Calculated properties

With GGA-PBEsol, we obtain for trigonal CoRu (P3m1, No. 156) a ρ of 11.05 g/cm³, an average nearest-neighbour interatomic distance of 2.513 angstrom, a unit-cell edge length a of 2.592 angstrom, a lattice parameter c of 12.40 angstrom and an average of the 12 shortest interatomic distances from the Ru site of 2.589 angstrom.
With GGA-PBE, we obtain for orthorhombic ScSr2TaO6 (Pmm2, No. 25) a ρ of 6.035 g/cm³, an average nearest-neighbour interatomic distance of 2.134 angstrom, a unit-cell edge length a of 4.069 angstrom, a unit cell dimension b of 8.229 angstrom, a lattice parameter c of 4.086 angstrom and an average of the 6 shortest interatomic distances from the Sr site of 2.759 angstrom.
With rev-vdW-DF2, we obtain for AlB2Sb3 (Fmm2) a ρ of 4.555 g/cm³, an average nearest-neighbour interatomic distance of 2.222 angstrom, a unit-cell edge length a of 3.936 angstrom, a lattice parameter c of 20.90 angstrom and an avg. 1NN shell distance (Sb site) of 2.194 angstrom.
Calculations on monoclinic Cd8SSe3Te4 (C2/m, No. 12) with GGA-PBEsol yield a ρ of 7.177 g/cm³, an average nearest-neighbour interatomic distance of 2.833 angstrom, a unit-cell edge length a of 14.35 angstrom, a unit cell dimension b of 8.129 angstrom, a lattice parameter c of 7.042 angstrom and an interaxial angle β in the conventional cell of 109.0 degrees.
Calculations on tetragonal LiO4I (I4_1/a, No. 88) with GGA-PBEsol yield a ρ of 4.556 g/cm³, an average nearest-neighbour interatomic distance of 1.858 angstrom, a unit-cell edge length a of 4.917 angstrom, a lattice parameter c of 11.93 angstrom and an average of the 8 shortest interatomic distances from the Li site of 2.371 angstrom.
Calculations on cubic Au2AgSn (Fm-3m, No. 225) with GGA-PBEsol yield a ρ of 13.81 g/cm³, an average nearest-neighbour interatomic distance of 2.894 angstrom, a unit-cell edge length a of 6.683 angstrom and an average of the 8 shortest interatomic distances from the Ag site of 2.894 angstrom.
Calculations on hexagonal CeZn5 (P6/mmm, No. 191) with GGA-PBEsol yield a ρ of 7.737 g/cm³, an average nearest-neighbour interatomic distance of 2.659 angstrom, a unit-cell edge length a of 5.262 angstrom, a lattice parameter c of 4.180 angstrom and an average of the 18 shortest interatomic distances from the Ce site of 3.253 angstrom. Experimentally, it has a = 5.416, c = 4.265 Å (diffraction).
With GGA-PBEsol, we obtain for rhombohedral GaInPSb (R3m, No. 160) a ρ of 5.204 g/cm³, an average nearest-neighbour interatomic distance of 2.476 angstrom, a unit-cell edge length a of 4.240 angstrom, a lattice parameter c of 20.74 angstrom and an average of the 4 shortest interatomic distances from the In site of 2.639 angstrom.
Calculations on delta-WN with GGA-PBE yield a ρ of 15.83 g/cm³, an average nearest-neighbour interatomic distance of 2.205 angstrom, a unit-cell edge length a of 2.869 angstrom, a lattice parameter c of 2.911 angstrom and an average of the 6 shortest interatomic distances from the N site of 2.205 angstrom. When WN (P-6m2) is measured, the density is 15940 kg/m³ (hexagonal) and a = 2.893, c = 2.826 Å (hexagonal, WC type (Bh), possibly oxygen-containing).
With GGA-PBEsol, we obtain for orthorhombic ZrMnSi2 (Pmn2_1, No. 31) a ρ of 5.881 g/cm³, an average nearest-neighbour interatomic distance of 2.450 angstrom, a unit-cell edge length a of 3.830 angstrom, a unit cell dimension b of 5.989 angstrom, a lattice parameter c of 4.981 angstrom and an average of the 15 shortest interatomic distances from the Zr site of 3.001 angstrom.
With r2SCAN meta-GGA, we obtain for antiperovskite Ca3PbO (Pm-3m, No. 221) (+1% [110] uniaxial strain) a ρ of 4.977 g/cm³, an average nearest-neighbour interatomic distance of 2.625 angstrom, a minimum first-shell distance around O of 2.418 angstrom, a maximum distance from O to its first-shell neighbors of 2.434 angstrom and an average strain perpendicular to the loading direction of -0.154 %.
Calculations on Cd2SeTe (Cm) with r2SCAN meta-GGA yield a ρ of 6.918 g/cm³, an average nearest-neighbour interatomic distance of 2.843 angstrom, a unit-cell edge length a of 13.89 angstrom, a unit cell dimension b of 4.162 angstrom, a lattice parameter c of 11.84 angstrom and an interaxial angle β in the conventional cell of 114.8 degrees.
Calculations on tetragonal TiNiCuCd (P4mm, No. 99) with GGA-PBE yield a ρ of 7.791 g/cm³, an average nearest-neighbour interatomic distance of 2.606 angstrom, a unit-cell edge length a of 3.118 angstrom, a lattice parameter c of 6.192 angstrom and an average of the 14 shortest interatomic distances from the Cd site of 2.951 angstrom.
With r2SCAN meta-GGA, we obtain for hexagonal GeTe (P6_3/mmc, No. 194) a ρ of 4.973 g/cm³, an average nearest-neighbour interatomic distance of 2.917 angstrom, a unit-cell edge length a of 5.052 angstrom, a lattice parameter c of 6.050 angstrom and an average of the 5 shortest interatomic distances from the Ge site of 2.960 angstrom. When GeTe (rhombohedral, low-temperature, R3m) is measured, the density is 6.2 g/cm³ (experimental density).
Calculations on hexagonal W2MoSnS8 (P-6m2, No. 187) with PBE+D3(BJ) yield a ρ of 6.308 g/cm³, an average nearest-neighbour interatomic distance of 2.449 angstrom, a unit-cell edge length a of 3.256 angstrom, a lattice parameter c of 24.05 angstrom and an average of the 6 shortest interatomic distances from the Sn site of 2.511 angstrom.
With GGA-PBE, we obtain for MoCrNi2 (P4/mmm) (remark: doubtful) a ρ of 9.012 g/cm³, an average nearest-neighbour interatomic distance of 2.520 angstrom, a unit-cell edge length a of 2.552 angstrom, a lattice parameter c of 7.509 angstrom and an average of the 12 shortest interatomic distances from the Cr site of 2.523 angstrom.
Calculations on orthorhombic Sn2BiTaO6 (Pmm2, No. 25) with rev-vdW-DF2 yield a ρ of 7.250 g/cm³, an average nearest-neighbour interatomic distance of 2.071 angstrom, a unit-cell edge length a of 3.888 angstrom, a unit cell dimension b of 7.978 angstrom, a lattice parameter c of 5.342 angstrom and an average of the 6 shortest interatomic distances from the Sn site of 2.549 angstrom.
Calculations on tetragonal PbZrO3 (P4mm, No. 99) with GGA-PBEsol yield a ρ of 8.029 g/cm³, an average nearest-neighbour interatomic distance of 2.125 angstrom, a unit-cell edge length a of 4.105 angstrom, a lattice parameter c of 4.251 angstrom and a minimum Pb–neighbor distance d_min of 2.539 angstrom. In experiments on PbZrO3 (Pbam), the density is 8.3 g/cm³.
Calculations on cotunnite-type MgH2 with GGA-PBEsol yield a ρ of 1.801 g/cm³, an average nearest-neighbour interatomic distance of 1.987 angstrom, a unit-cell edge length a of 5.275 angstrom, a unit cell dimension b of 3.081 angstrom, a lattice parameter c of 5.972 angstrom and an average of the 9 shortest interatomic distances from the Mg site of 2.116 angstrom. When MgH2 (P42/mnm) is measured, the density is 1.4 g/cm³.
Calculations on tetragonal Li5AlN2Te (P4/mmm, No. 123) with DFT-LDA yield a ρ of 2.791 g/cm³, an average nearest-neighbour interatomic distance of 2.058 angstrom, a unit-cell edge length a of 4.191 angstrom, a lattice parameter c of 7.360 angstrom and an average of the 2 shortest interatomic distances from the Al site of 1.842 angstrom.
Calculations on RuNi3Ge2Si2 (Pm) with GGA-PBEsol yield a ρ of 7.728 g/cm³, an average nearest-neighbour interatomic distance of 2.332 angstrom, a unit-cell edge length a of 5.487 angstrom, a unit cell dimension b of 3.102 angstrom, a lattice parameter c of 6.041 angstrom and an interaxial angle β in the conventional cell of 90.07 degrees.
Calculations on monoclinic Pb2PtMoCl12 (C2/m, No. 12) with GGA-PBE yield a ρ of 3.700 g/cm³, an average nearest-neighbour interatomic distance of 2.427 angstrom, a unit-cell edge length a of 7.860 angstrom, a unit cell dimension b of 10.56 angstrom, a lattice parameter c of 12.27 angstrom and an interaxial angle β in the conventional cell of 94.88 degrees.
Calculations on orthorhombic CsPbBr3 (Amm2, No. 38) with GGA-PBEsol yield a ρ of 4.905 g/cm³, an average nearest-neighbour interatomic distance of 3.107 angstrom, a unit-cell edge length a of 5.976 angstrom, a unit cell dimension b of 11.46 angstrom, a lattice parameter c of 11.46 angstrom and a minimum Pb–neighbor distance d_min of 2.963 angstrom. In experiments on CsPbBr3 (orthorhombic, Pnma), the density is 4.86 g/cm³.
Calculations on trigonal Ge2SbInTe5 (P3m1, No. 156) (ordered, space group P3m1, 30% unlike pairs) with r²SCAN+rVV10 yield a ρ of 6.378 g/cm³, an average nearest-neighbour interatomic distance of 2.912 angstrom, a unit-cell edge length a of 4.239 angstrom and a lattice parameter c of 34.13 angstrom. As measured, Ge2SbInTe5 (trigonal, P-3m1) has a density of 6.4356 g/cm³ (X-ray density from lattice parameters).
Calculations on AlV2O4 (Fd-3m) (started as Imma) with r2SCAN meta-GGA (remark: not the ground state) yield a ρ of 4.494 g/cm³, an average nearest-neighbour interatomic distance of 1.871 angstrom and a unit-cell edge length a of 8.292 angstrom. As measured, it has a = 8.192 Å (diffraction).
With GGA-PBE, we obtain for orthorhombic ZrMo3Fe3Si6 (Cmm2, No. 35) (remark: not the ground state) a ρ of 6.330 g/cm³, an average nearest-neighbour interatomic distance of 2.512 angstrom, a unit-cell edge length a of 5.107 angstrom, a unit cell dimension b of 9.038 angstrom, a lattice parameter c of 8.128 angstrom and an avg. 1NN shell distance (Si site) of 2.587 angstrom.
With GGA-PBE, we obtain for monoclinic BaCdOSe (Pm, No. 6) a ρ of 5.738 g/cm³, an average nearest-neighbour interatomic distance of 2.443 angstrom, a unit-cell edge length a of 7.160 angstrom, a unit cell dimension b of 3.919 angstrom, a lattice parameter c of 14.30 angstrom and an interaxial angle β in the conventional cell of 96.07 degrees.
Calculations on orthorhombic Ag2IBr (Amm2, No. 38) with GGA-PBEsol yield a ρ of 6.689 g/cm³, an average nearest-neighbour interatomic distance of 2.778 angstrom, a unit-cell edge length a of 4.000 angstrom, a unit cell dimension b of 3.850 angstrom, a lattice parameter c of 13.62 angstrom and an average of the 6 shortest interatomic distances from the I site of 2.960 angstrom.
Calculations on Sc3YAl2N6 (C2/m) with GGA-PBEsol yield a ρ of 4.590 g/cm³, an average nearest-neighbour interatomic distance of 2.102 angstrom, a unit-cell edge length a of 9.859 angstrom, a unit cell dimension b of 4.488 angstrom, a lattice parameter c of 6.242 angstrom and an interaxial angle β in the conventional cell of 108.6 degrees.
Calculations on hexagonal PdFe2Co (P-6m2, No. 187) with GGA-PBE yield a ρ of 9.066 g/cm³, an average nearest-neighbour interatomic distance of 2.532 angstrom, a unit-cell edge length a of 2.644 angstrom, a lattice parameter c of 8.380 angstrom and an average of the 12 shortest interatomic distances from the Pd site of 2.668 angstrom.
Calculations on monoclinic AlBP2 (C2/m, No. 12) with rev-vdW-DF2 yield a ρ of 2.627 g/cm³, an average nearest-neighbour interatomic distance of 2.019 angstrom, a unit-cell edge length a of 11.90 angstrom, a unit cell dimension b of 3.450 angstrom, a lattice parameter c of 6.220 angstrom and an interaxial angle β in the conventional cell of 99.13 degrees.
With r2SCAN meta-GGA, we obtain for monoclinic HfSi2CGe2 (Cm, No. 8) a ρ of 6.095 g/cm³, an average nearest-neighbour interatomic distance of 2.102 angstrom, a unit-cell edge length a of 13.20 angstrom, a unit cell dimension b of 3.094 angstrom, a lattice parameter c of 5.799 angstrom and an interaxial angle β in the conventional cell of 115.6 degrees.